| Compound | Space group | System | Functional | Remark | Result | experiment |
|---|---|---|---|---|---|---|
| Ni3Sb | P63/mmc | - | HSE06 | - | volume 12.5 Å^3/atom | Ni3Sb (Pmmn): volume = 13.02 Å³/atom (diffraction) |
| Ge<sub>5</sub>Si<sub>3</sub>C<sub>6</sub> | Cm | (001) in-plane biaxial strain of -2% | r2SCAN | - | a-axis length 23.26 Å; length of lattice vector b 3.183 Å; lattice parameter c 4.812 Å; density ρ 4.935 g/cm3; mean nearest-neighbour (NN) spacing 1.815 Å; shortest center-to-vertex distance in the Ge coordination polyhedron 1.955 Å | - |
| BaPr2Sc2O7 | I4/mmm | - | r2SCAN | doubtful: it includes the strain energy of another functional's geometry | E<sub>f</sub> -3.68 eV per atom | - |
| MnFeCoNi9 | P4mm | - | PET-OMat-S (machine-learned potential) | - | lowest optical-branch frequency at the BZ center (negative for an imaginary mode) 110.7 cm⁻¹ | - |
| C<sub>14</sub>H<sub>14</sub>N<sub>4</sub>O<sub>6</sub> | P-1 | under an applied pressure of 2 GPa | rVV10 | - | calculated bandgap energy 1.80 eV | - |
| In2Ga2Al2AsN5 | C2 | - | PET-MAD-S 1.6 (machine-learned potential) | without LO-TO splitting | highest phonon wavenumber at q = 0 (without LO–TO splitting) 681 cm⁻¹ | - |
| Bi<sub>2</sub>Sb<sub>2</sub>Se<sub>3</sub>Te<sub>3</sub> | P2/m | - | r2SCAN50 | - | calculated min. direct gap 1.766 eV | - |
| Zr<sub>3</sub>Co<sub>2</sub>Ga<sub>3</sub> | P-62m | - | HSE06 | - | density of electronic states g(E) within roughly 0.2 eV on either side of the Fermi level 0.263 states/eV per atom | - |
| Ca4AsSe2Cl | I4/mmm | - | B1WC | - | calculated bandgap energy 2.27 eV | - |
| Hf<sub>5</sub>Ti<sub>3</sub>Mo<sub>6</sub> | Pm | - | r2SCAN | - | E<sub>f</sub> 0.06 eV per atom | - |
| Bi<sub>2</sub>GaSbTe<sub>6</sub> | Pm | - | r2SCAN+rVV10 | - | volume 32.6 Å^3/atom | - |
| Pt5InGe | P4/mmm | +0.75% biaxial strain in the (001) plane | HSE06 | - | volume 16.4 Å^3/atom | - |